Calculated properties

rhombohedral H₆O₂ICl (R3m, #160), -1% isotropic strain within the (0001) plane by rVV10 => elastic strain energy 0.244 meV per atom, direction-averaged in-plane stress σip (positive for tension) -0.280 GPa
B3 beryllium telluride, ε_[001] = -1%, uniaxial by r²SCAN => elastic strain energy 0.573 meV per atom, σ_uniaxial (tensile > 0) -0.789 GPa
Hg2ZnSe3 (P3m1), at 4 GPa by PBEsol => volume per atom 24.9 Å³ per atom
orthorhombic Hf₂Ti₂CN (Cmmm, #65) by PET-OMAD-S (machine-learned potential) (remark: without LO-TO splitting) => maximum zone-center phonon frequency (no LO-TO splitting) 647 1/cm
SrPdH6 (R-3m), -2.25% uniaxial strain along [0001], other dimensions held by OFR2 => calculated energy band gap 1.90 eV
orthorhombic PbHg₂ZnTe₃S (Pmm2, #25) by HSE06 => calculated energy band gap 1.04 eV
rhombohedral NiPt₃Au₄ (R3̄m, #166) by PBEsol => formation energy per atom 0.06 eV/atom
monoclinic CsPdI₃ (C2/m, #12) by r²SCAN => lowest zone-centre optic mode frequency (negative when imaginary) 20.43 1/cm
hexagonal HfSTe (P6̄m2, #187) by r²SCAN+rVV10 => DOS near EF (about ±0.2 eV) 0.353 states/eV per atom
orthorhombic Cs₂Y₂MgZnSe₆ (Amm2, #38) by r²SCAN => mean bond length at the Mg site for 4-fold coordination 2.551 angstrom
monoclinic CdBiS₂Br (C2/m, #12) by r²SCAN => volume per atom 25.4 Å³ per atom [experimental value: volume = 24.94 Å³/atom (293 K, diffraction)]
monoclinic yttrium oxysulphide (C2/c, #15) by PBEsol => volume per atom 16.6 Å³ per atom
trigonal MgLaCu₂Zn₂ (P3̄m1, #164) by rSCAN (remark: doubtful: it includes the strain energy of another functional's geometry) => formation energy per atom -0.23 eV/atom
cubic tungsten triselenide (Pm3̄m, #221), +2.4% isotropic strain within the (001) plane by r²SCAN (remark: doubtful) => lowest zone-centre optic mode frequency (negative when imaginary) -102.7 1/cm
hexagonal HfSSe (P6₃mc, #186) by optB88-vdW (remark: without LO-TO splitting) => maximum zone-center phonon frequency (no LO-TO splitting) 308 1/cm
cubic PdAlSn (F4̄3m, #216) by MS2 (remark: doubtful: it includes the strain energy of another functional's geometry) => mixing energy relative to PdAl₂ and PdSn₂ in the Fm3̄m structure -12.64 meV per atom
tetragonal SrPtGa₂Si (I4mm, #107), in the SrPtAl₂Si lattice by PBEsol => basal-plane ρe-ph at 300 K 17.38 μΩ·cm, c-axis resistivity due to electron-phonon scattering at 300 K 19.00 μΩ·cm, electron-phonon coupling constant λ 0.452, electron mean free path (EMFP) at 300 K 7.802 nm
tetragonal Ag₄RhCu (I422, #97) by PBEsol => formation energy per atom 0.28 eV/atom
rhombohedral tantalum diselenide (R3̄m, #166), +1% isotropic strain within the (0001) plane by HSE06+D3(BJ) => lowest zone-centre optic mode frequency (negative when imaginary) 157.7 1/cm
Sn2Se3 (P-3m1) by mBEEF (remark: doubtful: it includes the strain energy of another functional's geometry) => formation energy per atom -0.26 eV/atom
YInSe3 (P3m1) by r²SCAN+D3(BJ) => a 4.145 angstrom, cell parameter along the c axis 9.665 angstrom, calculated density 5.089 g/cc, mean NN distance 2.651 angstrom
cubic TiAgSn (F4̄3m, #216) by PBEsol (remark: not the ground state) => volume per atom 20.6 Å³ per atom
wurtzite-stannite copper cadmium germanium sulfide (Pmn2₁, #31) by WC (remark: doubtful: it includes the strain energy of another functional's geometry) => formation energy per atom -0.43 eV/atom
monoclinic CsH₂PO₃S (Cm, #8) by TPSS (remark: doubtful) => mh* (harmonic average over directions) 4.715 mₑ
trigonal MgPd₃Ag₂ (P3̄m1, #164) by r²SCAN => calculated density 9.734 g/cc, mean NN distance 2.728 angstrom, a 4.481 angstrom, cell parameter along the c axis 5.487 angstrom, Ag-site bond length averaged over the 8 nearest neighbours 2.752 angstrom
hexagonal Gd2O3 (P-3m1) by HISS => volume per atom 14.1 Å³ per atom [experimental value: Gd2O3 (Ia-3): volume = 15.70 Å³/atom (diffraction)]
orthorhombic Gd₃Pd₂Rh₄In₃ (Imm2, #44) by PBEsol => formation energy per atom -0.70 eV/atom
RbAlSi (P-6m2), on the lattice of CsAlSi by MS2 => calculated energy band gap 0.61 eV
TiNbRh4Al2 (Pmm2), on the lattice of TiNbCo4Al2 by r²SCAN => electron-phonon coupling constant λ 0.453, electron mean free path (EMFP) at 300 K 3.490 nm
rhombohedral Ba₂CuZn (R3m, #160), P = 4.5 GPa by PBEsol => volume per atom 26.2 Å³ per atom
tetragonal CaInAlTe₄ (P4/nbm, #125) by r²SCAN => calculated density 4.850 g/cc, mean NN distance 2.776 angstrom, a 8.200 angstrom, cell parameter along the c axis 7.050 angstrom, Ca-site bond length averaged over the 8 nearest neighbours 3.419 angstrom
rhombohedral Mg₂HgZn₂S₅ (R3m, #160) by PBEsol => bulk modulus 65 GPa